Computed values

DFT-r2SCAN gives intermetallic La₂PdPt (#38) (remark: metallic, and in good metals electrons carry most of the heat) an electronic thermal conductivity LσT at 300 K (Wiedemann–Franz) of 34 W/mK, a bulk-to-shear modulus ratio of 3.93, a P-wave velocity V_P of 3.36 km/s, a shear wave velocity of 1.47 km/s, a v_m of 1.66 km/s, a θ_D of 168 K and a minimum lattice contribution to the thermal conductivity of 0.41 W/mK.
DFT-r2SCAN predicts that Mg3Zr12Zn (P4/mmm) (remark: metallic, and in good metals electrons carry most of the heat) has an electronic thermal conductivity LσT at 300 K (Wiedemann–Franz) of 6.5 W/mK, a bulk-to-shear modulus ratio of 1.93, a P-wave velocity V_P of 4.92 km/s, a shear wave velocity of 2.72 km/s, a v_m of 3.03 km/s, a θ_D of 322 K and a minimum lattice contribution to the thermal conductivity of 0.73 W/mK.
DFT-r2SCAN predicts that the barium strontium aluminum germanide BaSrAl₂Ge₂ (#164) (remark: metallic, and in good metals electrons carry most of the heat) has an electronic thermal conductivity LσT at 300 K (Wiedemann–Franz) of 6.2 W/mK, a bulk-to-shear modulus ratio of 1.29, a P-wave velocity V_P of 4.80 km/s, a shear wave velocity of 2.97 km/s, a v_m of 3.27 km/s, a θ_D of 325 K and a minimum lattice contribution to the thermal conductivity of 0.66 W/mK.
DFT-r2SCAN predicts that Ni2Si (Pnma) (remark: metallic, and in good metals electrons carry most of the heat) has an electronic thermal conductivity LσT at 300 K (Wiedemann–Franz) of 40 W/mK, a bulk-to-shear modulus ratio of 3.00, a P-wave velocity V_P of 6.41 km/s, a shear wave velocity of 3.08 km/s, a v_m of 3.46 km/s, a θ_D of 469 K and a minimum lattice contribution to the thermal conductivity of 1.4 W/mK.
DFT-r2SCAN gives Y8Si11 (Imm2) (remark: metallic, and in good metals electrons carry most of the heat) an electronic thermal conductivity LσT at 300 K (Wiedemann–Franz) of 13 W/mK, a bulk-to-shear modulus ratio of 1.36, a P-wave velocity V_P of 6.44 km/s, a shear wave velocity of 3.93 km/s, a v_m of 4.34 km/s, a θ_D of 472 K and a minimum lattice contribution to the thermal conductivity of 1.1 W/mK.
DFT-r2SCAN predicts that B19 VPt (remark: metallic, and in good metals electrons carry most of the heat) has an electronic thermal conductivity LσT at 300 K (Wiedemann–Franz) of 27 W/mK, a bulk-to-shear modulus ratio of 1.86, a P-wave velocity V_P of 5.18 km/s, a shear wave velocity of 2.90 km/s, a v_m of 3.23 km/s, a θ_D of 396 K and a minimum lattice contribution to the thermal conductivity of 1.0 W/mK.
DFT-r2SCAN predicts that the praseodymium nickel germanide Pr₃Ni₄Ge₄ (#71) (remark: metallic, and in good metals electrons carry most of the heat) has an electronic thermal conductivity LσT at 300 K (Wiedemann–Franz) of 13 W/mK, a bulk-to-shear modulus ratio of 2.47, a P-wave velocity V_P of 4.69 km/s, a shear wave velocity of 2.41 km/s, a v_m of 2.70 km/s, a θ_D of 302 K and a minimum lattice contribution to the thermal conductivity of 0.75 W/mK.
DFT-r2SCAN predicts that B19 MoIr (remark: metallic, and in good metals electrons carry most of the heat) has an electronic thermal conductivity LσT at 300 K (Wiedemann–Franz) of 64 W/mK, a bulk-to-shear modulus ratio of 1.83, a P-wave velocity V_P of 5.95 km/s, a shear wave velocity of 3.35 km/s, a v_m of 3.72 km/s, a θ_D of 452 K and a minimum lattice contribution to the thermal conductivity of 1.2 W/mK.
DFT-r2SCAN gives CaYAg2Ga4 (Amm2) (remark: metallic, and in good metals electrons carry most of the heat) an electronic thermal conductivity LσT at 300 K (Wiedemann–Franz) of 30 W/mK, a bulk-to-shear modulus ratio of 1.59, a P-wave velocity V_P of 4.57 km/s, a shear wave velocity of 2.67 km/s, a v_m of 2.97 km/s, a θ_D of 327 K and a minimum lattice contribution to the thermal conductivity of 0.76 W/mK.
DFT-r2SCAN predicts that the aluminum carbide Al₃C (#166) (remark: metallic, and in good metals electrons carry most of the heat) has an electronic thermal conductivity LσT at 300 K (Wiedemann–Franz) of 76 W/mK, a bulk-to-shear modulus ratio of 1.74, a P-wave velocity V_P of 8.67 km/s, a shear wave velocity of 4.94 km/s, a v_m of 5.49 km/s, a θ_D of 690 K and a minimum lattice contribution to the thermal conductivity of 1.8 W/mK.
DFT-r2SCAN predicts that intermetallic Ca₅Pd₂ (#15) (remark: metallic, and in good metals electrons carry most of the heat) has an electronic thermal conductivity LσT at 300 K (Wiedemann–Franz) of 27 W/mK, a bulk-to-shear modulus ratio of 2.14, a P-wave velocity V_P of 4.00 km/s, a shear wave velocity of 2.14 km/s, a v_m of 2.39 km/s, a θ_D of 229 K and a minimum lattice contribution to the thermal conductivity of 0.48 W/mK.
DFT-r2SCAN predicts that 211 MAX phase Ti₂AlC (remark: metallic, and in good metals electrons carry most of the heat) has an electronic thermal conductivity LσT at 300 K (Wiedemann–Franz) of 65 W/mK, a bulk-to-shear modulus ratio of 1.19, a P-wave velocity V_P of 8.78 km/s, a shear wave velocity of 5.53 km/s, a v_m of 6.09 km/s, a θ_D of 754 K and a minimum lattice contribution to the thermal conductivity of 1.9 W/mK. In the lab, it shows a longitudinal speed of sound of 8500 m/s (211 MAX phase), a transverse speed of sound of 5.3 km/s (by ultrasonic pulse echo, on a polycrystal) and a Debye temperature of 746 K (211 MAX phase, calorimetric).
DFT-r2SCAN gives intermetallic Pd₃Cu (#139) (remark: metallic, and in good metals electrons carry most of the heat) an electronic thermal conductivity LσT at 300 K (Wiedemann–Franz) of 48 W/mK, a bulk-to-shear modulus ratio of 3.49, a P-wave velocity V_P of 4.69 km/s, a shear wave velocity of 2.13 km/s, a v_m of 2.40 km/s, a θ_D of 296 K and a minimum lattice contribution to the thermal conductivity of 0.85 W/mK.
DFT-r2SCAN gives the lanthanum ruthenium carbide LaRuC₂ (#38) (remark: metallic, and in good metals electrons carry most of the heat) an electronic thermal conductivity LσT at 300 K (Wiedemann–Franz) of 11 W/mK, a bulk-to-shear modulus ratio of 3.36, a P-wave velocity V_P of 5.49 km/s, a shear wave velocity of 2.54 km/s, a v_m of 2.86 km/s, a θ_D of 343 K and a minimum lattice contribution to the thermal conductivity of 0.96 W/mK.
DFT-r2SCAN predicts that intermetallic MnAu₄ (#87) (remark: metallic, and in good metals electrons carry most of the heat) has a PBEsol Wiedemann-Franz electronic thermal conductivity κ_el at 300 K of 180 W/mK, a bulk-to-shear modulus ratio of 4.42, a P-wave velocity V_P of 3.35 km/s, a shear wave velocity of 1.40 km/s, a v_m of 1.58 km/s, a θ_D of 183 K and a minimum lattice contribution to the thermal conductivity of 0.52 W/mK.
DFT-r2SCAN gives ZrWIr6 (P-6m2) (remark: metallic, and in good metals electrons carry most of the heat) an electronic thermal conductivity LσT at 300 K (Wiedemann–Franz) of 66 W/mK, a bulk-to-shear modulus ratio of 1.74, a P-wave velocity V_P of 5.43 km/s, a shear wave velocity of 3.10 km/s, a v_m of 3.44 km/s, a θ_D of 416 K and a minimum lattice contribution to the thermal conductivity of 1.1 W/mK.
DFT-r2SCAN gives the titanium indium nitride Ti₂InN (#166) (remark: metallic, and in good metals electrons carry most of the heat) an electronic thermal conductivity LσT at 300 K (Wiedemann–Franz) of 17 W/mK, a bulk-to-shear modulus ratio of 1.76, a P-wave velocity V_P of 6.23 km/s, a shear wave velocity of 3.54 km/s, a v_m of 3.94 km/s, a θ_D of 482 K and a minimum lattice contribution to the thermal conductivity of 1.3 W/mK.
DFT-r2SCAN gives the niobium aluminum carbide Nb₃AlC₂ (#194) (remark: metallic, and in good metals electrons carry most of the heat) an electronic thermal conductivity LσT at 300 K (Wiedemann–Franz) of 13 W/mK, a bulk-to-shear modulus ratio of 1.44, a P-wave velocity V_P of 7.78 km/s, a shear wave velocity of 4.68 km/s, a v_m of 5.17 km/s, a θ_D of 648 K and a minimum lattice contribution to the thermal conductivity of 1.7 W/mK.
DFT-r2SCAN gives the titanium tungsten silicide Ti₂WSi₂ (#127) (remark: metallic, and in good metals electrons carry most of the heat) an electronic thermal conductivity LσT at 300 K (Wiedemann–Franz) of 23 W/mK, a bulk-to-shear modulus ratio of 1.54, a P-wave velocity V_P of 6.86 km/s, a shear wave velocity of 4.05 km/s, a v_m of 4.49 km/s, a θ_D of 546 K and a minimum lattice contribution to the thermal conductivity of 1.4 W/mK.
DFT-r2SCAN predicts that ScPt2Zn2Ga2 (R-3m) (remark: metallic, and in good metals electrons carry most of the heat) has an electronic thermal conductivity LσT at 300 K (Wiedemann–Franz) of 44 W/mK, a bulk-to-shear modulus ratio of 4.35, a P-wave velocity V_P of 4.13 km/s, a shear wave velocity of 1.73 km/s, a v_m of 1.96 km/s, a θ_D of 230 K and a minimum lattice contribution to the thermal conductivity of 0.66 W/mK.
r2SCAN+rVV10 gives CaBi (P63/mmc) (remark: metallic, and in good metals electrons carry most of the heat) a r²SCAN Wiedemann-Franz electronic thermal conductivity κ_el at 300 K of 19 W/mK, a bulk-to-shear modulus ratio of 2.01, a P-wave velocity V_P of 3.23 km/s, a shear wave velocity of 1.77 km/s, a v_m of 1.97 km/s, a θ_D of 181 K and a minimum lattice contribution to the thermal conductivity of 0.36 W/mK.
DFT-r2SCAN gives intermetallic TiNi₂Al₃ (#123) (remark: metallic, and in good metals electrons carry most of the heat) an electronic thermal conductivity LσT at 300 K (Wiedemann–Franz) of 50 W/mK, a bulk-to-shear modulus ratio of 1.75, a P-wave velocity V_P of 7.15 km/s, a shear wave velocity of 4.07 km/s, a v_m of 4.53 km/s, a θ_D of 571 K and a minimum lattice contribution to the thermal conductivity of 1.5 W/mK.
DFT-r2SCAN gives intermetallic SrMg₁₂ (#139) (remark: metallic, and in good metals electrons carry most of the heat) an electronic thermal conductivity LσT at 300 K (Wiedemann–Franz) of 57 W/mK, a bulk-to-shear modulus ratio of 1.43, a P-wave velocity V_P of 5.94 km/s, a shear wave velocity of 3.57 km/s, a v_m of 3.95 km/s, a θ_D of 403 K and a minimum lattice contribution to the thermal conductivity of 0.85 W/mK.
DFT-r2SCAN gives intermetallic Sr₂Rh₃Sn (#166) (remark: metallic, and in good metals electrons carry most of the heat) an electronic thermal conductivity LσT at 300 K (Wiedemann–Franz) of 22 W/mK, a bulk-to-shear modulus ratio of 2.34, a P-wave velocity V_P of 4.40 km/s, a shear wave velocity of 2.29 km/s, a v_m of 2.57 km/s, a θ_D of 279 K and a minimum lattice contribution to the thermal conductivity of 0.67 W/mK.